Simulation summary

Experimentally, Ta (P-421m) has a volume of 18.41 Å³/atom (diffraction).
Q: What does DFT (PBE) give for fcc Ta?
A: The atomic volume is 19 A^3/atom.

Task: estimate the r²SCAN+SOC result for monoclinic HgZn3SeSTe2 (Cm).
Answer: atomic volume 26 A^3/atom

Task: estimate the PET-MAD-S 1.6 (machine-learned potential) result for rhombohedral TiNb5N6 (R32).
Answer: min. optical phonon freq. at Γ (imag. as negative) 186.7 1/cm

Task: estimate the DFT (PBE) result for rhombohedral PbSiC2 (R3m).
Answer: formation energy 0.8 eV atom⁻¹

Task: estimate the EAM (force field) result for tetragonal CoNiAl2 (P4/mmm) (at a pressure of 1.5 GPa).
Answer: atomic volume 11 A^3/atom

Q: What does DFT (PBEsol) give for monoclinic ordered VGe0.25Sn0.75 (P2/m)?
A: The average DOS within approximately ±0.2 eV of the Fermi level is 1.098 states/eV per atom.

Q: What does DFT (PBEsol) give for La3Al3N2O6 (Cm) (+3% uniaxial strain along [010])?
A: The electron effective mass m* is 0.46 m_0.

Task: estimate the PET-OMAD-S+D3(BJ) (machine-learned potential) result for 2H-SnS2 (P-3m1) (+2% uniaxial strain along [1-100]).
Answer: strain-induced change in total energy 2.945 meV atom⁻¹ and axial stress under uniaxial loading (tensile positive) 2.173 GPa

Q: What does PET-MAD-S 1.6 (machine-learned potential) give for monoclinic Ge4SSeTe2 (Pm)?
A: The min. optical phonon freq. at Γ (imag. as negative) is 33.77 1/cm.

Q: What does DFT (PBEsol) give for Sc6GaC2Bi (P4/mmm)?
A: The a is 4.475 Å, the cell length c is 8.927 Å, the density is 5.318 g/cc, the average nearest-neighbour interatomic distance is 2.413 Å, the minimum distance from Sc to its nearest neighbors is 2.228 Å and the longest center-to-vertex distance in the Sc coordination polyhedron is 2.240 Å.

Q: What does MACE-MPA-0 (machine-learned potential) give for rhombohedral LaYCr2O6 (R3) (under uniaxial strain of +2% in the [0001] direction)?
A: The atomic volume is 12 A^3/atom.

Q: What does DFT (PBE) give for VTaO4 (Cmmm) (-1.2% uniaxial strain along [001])?
A: The net magnetization is 0.3 μB/atom.

Task: estimate the SevenNet-l3i5+D3(BJ) (machine-learned potential) result for orthorhombic Ba3HfTi2O9 (Amm2).
Answer: formation energy -3.3 eV atom⁻¹

Task: estimate the r2SCAN meta-GGA result for tetragonal NaLaMn2F8 (I422).
Answer: largest atomic spin magnetic moment 4.630 μB

Q: What does DFT (PBEsol) give for tetragonal Fe6CoMnNi2 (P4mm) (remark: doubtful)?
A: The formation energy is 0.0 eV atom⁻¹.

Task: estimate the DFT (PBEsol) result for tetragonal InGa2N3 (I-4m2) (-2% (001) biaxial strain) (remark: without LO-TO splitting).
Answer: top zone-centre optical mode 668 1/cm